Computed values

optB86b-vdW run on AlCuNiTi (space group F-43m) (remark: without LO-TO splitting) finished: highest zone-center phonon frequency = 305 cm-1
DFT (r2SCAN) run on zinc metagermanate ilmenite, +3% biaxial (11-20) strain at constant perpendicular cell length (remark: without LO-TO splitting) finished: highest zone-center phonon frequency = 673 cm-1
Stillinger-Weber (force field) run on ZnCd4Se2Te3 (space group R3m) (remark: without LO-TO splitting) finished: highest zone-center phonon frequency = 286 cm-1
DFT (PBEsol) run on Y4Ti4Ga3Ge (space group I4mm), on the lattice of Y4Ti4Si3Ge (remark: without LO-TO splitting) finished: highest zone-center phonon frequency = 274 cm-1
DFT (r2SCAN) run on Ti3Ge (space group I4/mmm) (remark: without LO-TO splitting) finished: highest zone-center phonon frequency = 299 cm-1
DFT (r2SCAN) run on magnesium metavanadate (MgV2O6) (space group C2/m), biaxially strained by -2.4% in the (010) plane (remark: without LO-TO splitting) finished: highest zone-center phonon frequency = 1020 cm-1; vs measured: unstrained MgV2O6 (C2/m): highest zone-centre phonon = 925 cm⁻¹ (powder, Raman)
DFT (r2SCAN) run on monoclinic aluminum orthoniobate (remark: without LO-TO splitting) finished: highest zone-center phonon frequency = 942 cm-1
DFT (PBEsol) run on Be2C3 (space group Pnnm), under uniaxial strain of +2.4% in the [010] direction (remark: without LO-TO splitting) finished: highest zone-center phonon frequency = 1849 cm-1
PET-OMAD-S (machine-learned potential) run on HfMgN2 (space group I41/amd) (remark: without LO-TO splitting) finished: highest zone-center phonon frequency = 557 cm-1
DFT (r2SCAN) run on Ga2Al3InN6 (space group Cm), biaxially strained by +3% in the (001) plane (remark: without LO-TO splitting) finished: highest zone-center phonon frequency = 708 cm-1
GAM run on In2NaRbSi2 (space group P4mm) (remark: without LO-TO splitting) finished: highest zone-center phonon frequency = 272 cm-1
DFT (PBEsol) run on NiPdGe (space group P4/nmm), +1.5% axial strain along [110] at fixed cross-section (remark: without LO-TO splitting) finished: highest zone-center phonon frequency = 294 cm-1
DFT (r2SCAN) run on NiZrHfSi3 (space group Amm2), using the HfTiNiSi3 cell parameters (remark: without LO-TO splitting) finished: highest zone-center phonon frequency = 412 cm-1
PET-OMat-S+D3(BJ) (machine-learned potential) run on VZrI6 (space group P-31m) (remark: not the ground state; without LO-TO splitting) finished: highest zone-center phonon frequency = 221 cm-1
DFT (r2SCAN) run on HgNaCs2F6 (space group Fm-3m), at 4 GPa (remark: without LO-TO splitting) finished: highest zone-center phonon frequency = 460 cm-1
DFT (PBEsol) run on NiPrC2 (space group Amm2) (remark: without LO-TO splitting) finished: highest zone-center phonon frequency = 1295 cm-1
DFT (PBEsol) run on BaSrPd2As2 (space group P-3m1) (remark: without LO-TO splitting) finished: highest zone-center phonon frequency = 217 cm-1
DFT (r2SCAN) run on Sc5YN6 (space group P2/m) (remark: without LO-TO splitting) finished: highest zone-center phonon frequency = 664 cm-1
DFT (PBEsol) run on Zr3C2N (space group I4/mmm) (remark: without LO-TO splitting) finished: highest zone-center phonon frequency = 588 cm-1
DFT (LDA) run on WMgS4 (space group P2/c), biaxially strained by -4.5% in the (100) plane (remark: without LO-TO splitting) finished: highest zone-center phonon frequency = 466 cm-1
r2SCAN+D3(BJ) run on RuHfI6 (space group P-31m), biaxially strained by +1.5% in the (0001) plane (remark: without LO-TO splitting) finished: highest zone-center phonon frequency = 198 cm-1
hybrid DFT (HSE06) run on TiHfSi (space group P4/nmm), under uniaxial strain of +0.8% in the [110] direction (remark: without LO-TO splitting) finished: highest zone-center phonon frequency = 365 cm-1
DFT (r2SCAN) run on Ni4PdMo (space group F-43m) (remark: without LO-TO splitting) finished: highest zone-center phonon frequency = 440 cm-1
SG4 run on beta-diplatinum silicide (remark: without LO-TO splitting) finished: highest zone-center phonon frequency = 392 cm-1
DFT (r2SCAN) run on Pb5SnS4Se2 (space group P-3m1) (remark: without LO-TO splitting) finished: highest zone-center phonon frequency = 228 cm-1
DFT (PBEsol) run on magnesium carbodiimide (MgCN2) (space group R-3m), shear strain of +1.5% between the [11-20] and [1-100] directions (remark: without LO-TO splitting) finished: highest zone-center phonon frequency = 2118 cm-1
hybrid DFT (HSE06) run on Ga3CuAs2Se2 (space group P-4m2), at 4.5 GPa (remark: without LO-TO splitting) finished: highest zone-center phonon frequency = 298 cm-1
hybrid DFT (HSE06) run on HfV3P2 (space group I4mm), -1.5% biaxial strain in the (110) plane (remark: without LO-TO splitting) finished: highest zone-center phonon frequency = 465 cm-1
DFT (PBEsol) run on InHgNaBr6 (space group P312) (remark: without LO-TO splitting) finished: highest zone-center phonon frequency = 177 cm-1
DFT (r2SCAN) run on AgSrSeCl (space group P4/nmm) (remark: without LO-TO splitting) finished: highest zone-center phonon frequency = 259 cm-1
DFT (LDA) run on 1T-stannic sulfide, biaxially strained by +1.6% in the (10-10) plane (remark: without LO-TO splitting) finished: highest zone-center phonon frequency = 336 cm-1; vs measured: unstrained SnS2 (P-3m1): highest zone-centre phonon = 339 cm⁻¹ (single crystal, room-temperature far-infrared reflectivity)
DFT (r2SCAN) run on Al2In2P3As (space group P-4m2), under uniaxial strain of -1.5% in the [110] direction (remark: without LO-TO splitting) finished: highest zone-center phonon frequency = 425 cm-1